{"formula": "SiSn", "sg": "Pmma, #51", "case": "-1.6% biaxial strain in the (001) plane", "xc": "DFT-LDA", "cell volume per atom [A^3/atom]": 25.2}
{"formula": "SrAu2O4", "sg": "I41/a, #88", "xc": "PW91", "cell volume per atom [A^3/atom]": 14.4, "measured": "volume 13.88 Å³/atom (diffraction)"}
{"formula": "K8Te3Se", "sg": "Pm-3m, #221", "xc": "MACE-MPA-0+D3(BJ) (machine-learned potential)", "Voigt–Reuss–Hill shear modulus [GPa]": 6.29, "Young's modulus (Voigt–Reuss–Hill average) [GPa]": 16.18, "c11 [GPa]": 21.91, "c12 [GPa]": 7.96, "c44 [GPa]": 5.87, "Poisson's ratio (Voigt–Reuss–Hill average)": 0.286}
{"formula": "ZrSSe", "case": "sheet", "xc": "r²SCAN", "CBM effective mass [m0]": 0.44}
{"formula": "Sr2TiSnO6", "sg": "I4/m", "case": "+1.6% uniaxial strain along [001]", "xc": "HSE", "remark": "doubtful: the step to a band edge, which was taken from another method's bands, may not hold here", "theoretical Eg^dir [eV]": 4.659}
{"formula": "TaTi2C2Si", "sg": "P3m1, #156", "xc": "GGA-PBEsol", "electronic density of states near the Fermi level (within about 0.4 eV) [states/eV per atom]": 0.328}
{"formula": "RhCuAl4", "sg": "P4/mmm", "xc": "GGA-PBEsol", "E_f [eV atom⁻¹]": -0.34}
{"formula": "B2 cobalt aluminide", "sg": "Pm-3m, #221", "xc": "GGA-PBE", "electronic density of states near the Fermi level (within about 0.2 eV) [states/eV per atom]": 0.415, "mean magnitude of the group velocity on the Fermi surface [10⁵ m/s]": 3.176}
{"formula": "bismuth (Bi)", "sg": "P4/nmm, #129", "case": "at 2 GPa", "xc": "GGA-PBEsol", "mean nearest-neighbour (NN) spacing [Å]": 3.187, "minimum distance from Bi to its nearest neighbors [Å]": 3.187}
{"formula": "LiCNi3", "sg": "Pm-3m, #221", "xc": "DFT-LDA", "net spin moment [μB per atom]": 0.06}
{"formula": "TiCuAl2", "sg": "Imm2", "xc": "PET-OMat-S (machine-learned potential)", "bulk modulus B0 [GPa]": 103}
{"formula": "W2MoS5Se", "sg": "Cm, #8", "case": "+2% uniaxial strain along [010]", "xc": "MS2", "theoretical Eg^dir [eV]": 1.396}
{"formula": "Ni2In-type magnesium stannide", "xc": "revPBE", "remark": "doubtful", "electronic density of states near the Fermi level (within about 0.2 eV) [states/eV per atom]": 0.346}
{"formula": "SnSiO4", "sg": "Cmmm, #65", "case": "on the lattice of GeSiO4", "xc": "GGA-PBE", "mean nearest-neighbour (NN) spacing [Å]": 1.770, "average of the 6 shortest interatomic distances from the Sn site [Å]": 1.968}
{"formula": "GeSSe", "case": "sheet, +1.5% biaxial strain in its plane", "xc": "GGA-PBEsol", "lowest zone-center optical phonon frequency (negative if imaginary) [1/cm]": 132.5}
{"formula": "L10 iron palladium", "sg": "P4/mmm, #123", "case": "at 7.5 GPa", "xc": "PET-OMat-S (machine-learned potential)", "remark": "without LO-TO splitting", "highest optical phonon frequency at Γ [1/cm]": 266}